Ga5As3Te3 in Cm by r2SCAN+rVV10 => density ρ 5.52 g cm⁻³, decomposition energy ΔEd (compound minus competing phases) 26 meV atom⁻¹, E_coh 3.27 eV per atom
Ruddlesden–Popper KLaTiO4 by HSE06 => calculated minimum vertical gap between the valence and conduction bands 4.27 eV; vs measured: band gap 4.09 eV (powder)
Zn2GeSiSb4 in I-4 by r²SCAN => shear modulus μ 33 GPa, Young's modulus 83 GPa
Ba2(C3O3N3)(OCN) in P-1 by an estimate of Ce³⁺'s light (PBEsol ΔSCF and a learned potential's force constants, scaled to measurement) => estimated Ce³⁺ 5d→4f emission energy 3.59 eV